Computed values

- ferric fluoride (FeF3) (space group I41/amd, tetragonal), Mn atom occupying a Fe lattice site (MnFe), 1 in 8: HSE06 calculated largest spacing between adjacent energy levels near the Fermi level 3.481 eV, calculated energy of the lowest unoccupied state relative to the highest occupied state 3.481 eV, total magnetic moment per cell 1 μB, maximum spin magnetic moment on a single atom 4.276 μB
- MgVO3 (space group Cmcm), P substituting for Mg, 1 in 6: r2SCAN calculated largest spacing between adjacent energy levels near the Fermi level 1.207 eV, calculated energy of the lowest unoccupied state relative to the highest occupied state 1.207 eV
- C2 O6 Ti1 (space group P21/c, monoclinic): HSE06 calculated largest spacing between adjacent energy levels near the Fermi level 3.473 eV, calculated energy of the lowest unoccupied state relative to the highest occupied state 3.473 eV
- Au1 Ga1 S2 (space group Cc, monoclinic), Al atom occupying a Ga lattice site (AlGa), 1 in 8: HSE06 calculated largest spacing between adjacent energy levels near the Fermi level 2.358 eV, calculated energy of the lowest unoccupied state relative to the highest occupied state 2.358 eV
- LiNbO3-type lithium metatantalate, Ge atom occupying a Li lattice site (GeLi), 1 in 8: TASK calculated largest spacing between adjacent energy levels near the Fermi level 2.859 eV, calculated energy of the lowest unoccupied state relative to the highest occupied state 0.000 eV [experimental value: undoped LiTaO3 (R3c): band gap = 4.64 eV (optical absorption edge)]
- cadmium indium oxide (CdIn2O4) (space group I41/amd, tetragonal): HSE06 calculated largest spacing between adjacent energy levels near the Fermi level 2.504 eV, calculated energy of the lowest unoccupied state relative to the highest occupied state 2.504 eV
- Cd4 Te7 Zn3 (space group Imm2, orthorhombic): r2SCAN calculated largest spacing between adjacent energy levels near the Fermi level 1.319 eV, calculated energy of the lowest unoccupied state relative to the highest occupied state 1.319 eV
- ordered In0.25Ga0.75Te0.75S0.25 (space group P3m1, trigonal), neutral Te interstitial (Te_i), 32-atom cell: rVV10 calculated largest spacing between adjacent energy levels near the Fermi level 0.224 eV, calculated energy of the lowest unoccupied state relative to the highest occupied state 0.224 eV